DFT results

- 1T-niobium ditelluride (P-3m1, #164), -1.5% (0001) biaxial strain: SCAN density of states within about 0.2 eV of the Fermi level 0.617 states/eV per atom, mean Fermi velocity 4.941 10⁵ m/s
- Ca3FeN3 (P6_3/m, #176): revPBE net moment 0.00 μB/atom
- GeSiN2O (Cc): DFT-PBE lattice constant a 9.210 Å, lattice constant b 5.685 Å, lattice constant c 5.030 Å, density 3.650 g/cm³, mean distance to the nearest neighbour 1.707 Å, β of the conventional cell 90.70 °
- MgNb2O6 (magnesium niobate) (P4_2/mnm, #136): DFT-PBEsol calculated smallest direct gap 2.202 eV; vs observed: MgNb2O6 (Pbcn): optical gap = 4.2 eV (single crystal, 15 K, optical absorption edge)
- TaNbC2 (P-6m2): RPBE energy of formation -0.52 eV/atom
- Te2Ta2S9 (Fdd2): DFT-r2SCAN hole mass (harmonic mean over directions) 1.065 m_e
- ordered Sn0.5Si0.5O2 (P2, #3): DFT-PBEsol calculated smallest direct gap 2.164 eV
- TiCoNiSi6 (P3m1, #156), uniaxial [1-100] strain of +1%: SevenNet-0 (machine-learned potential) volume 14.2 Å³/atom
- ordered OsGe0.25Si0.75 (R3, #146): DFT-PBE (remark: doubtful) mean electron mass 1.27 m_e
- B2 cesium chloride, +1.5% (111) biaxial strain: GW (G₀W₀@PBE) calculated band gap 7.82 eV; vs observed: unstrained CsCl (CsCl type, Pm-3m): band gap = 8.3 eV (mostly low-temperature values)
- Nb4MoCN4 (R3m, #160): PET-OMat-S (machine-learned potential) energy of formation -0.70 eV/atom
- Mn3GaN (manganese gallium nitride) (Pm-3m, #221), alternating spin-up and spin-down (111) planes: DFT-PBE density of states within about 0.4 eV of the Fermi level 0.756 states/eV per atom, largest spin moment on one atom 1.290 μB; vs observed: Mn3GaN (cubic, Pm-3m): ordered moment = 2.34 μB (for Mn, 4.2 K)
- RbAgAu6S4 (Cm, #8), uniaxial [010] strain of -2%: DFT-PBE (remark: doubtful) lattice constant b 4.403 Å, mean distance to the nearest neighbour 2.445 Å
- Na2In2GeS6 (Cc), +0.8% uniaxial strain along [001]: HSE06@PBE calculated band gap 3.36 eV; vs observed: unstrained Na2In2GeS6 (Cc): band gap = 3.17 eV (powder, 298 K, UV-vis diffuse reflectance)
- Ni2Cu (I4/mmm, #139): DFT-PBEsol (remark: doubtful: it includes the strain energy of another functional's geometry) energy of formation 0.05 eV/atom
- ordered Sn0.25Si0.25Ge0.5 (R3m, #160): DFT (LDA) volume 23.8 Å³/atom
- TiIrCo2Si4 (Pm): PW91 volume 12.8 Å³/atom
- In4GaBP6 (Cm, #8): PET-OMAD-S (machine-learned potential) (remark: without LO-TO splitting) top optical phonon 600 cm-1
- Sr2ZrHfO6 (Amm2), started as Amm2: vdW-DF-C09 (remark: doubtful: it includes the strain energy of another functional's geometry) energy of formation -3.66 eV/atom
- NiBi2O4 (P4_2/mbc, #135): PBE+U energy of formation -1.48 eV/atom
- Mg3GeZn2O6 (P1, #1): MACE-MPA-0 (machine-learned potential) shear modulus (Hill average) 33.69 GPa, Young's modulus (Hill average) 90.23 GPa, Poisson's ratio (Hill average) 0.339, longitudinal speed of sound in a polycrystal 5.832 km/s, transverse speed of sound in a polycrystal 2.878 km/s, elastic Debye temperature 412.7 K
- ordered CdS0.5Se0.5 (P3m1, #156), uniaxial [0001] strain of -0.75%: HSE06@PBE calculated band gap 1.50 eV
- α-gallium orthoarsenate (P3_121, #152): PBE0@PBE calculated band gap 5.60 eV
- ordered W0.75Mo0.25Se2 (Pmm2, #25), +2% (010) biaxial strain: HSEsol calculated smallest direct gap 1.634 eV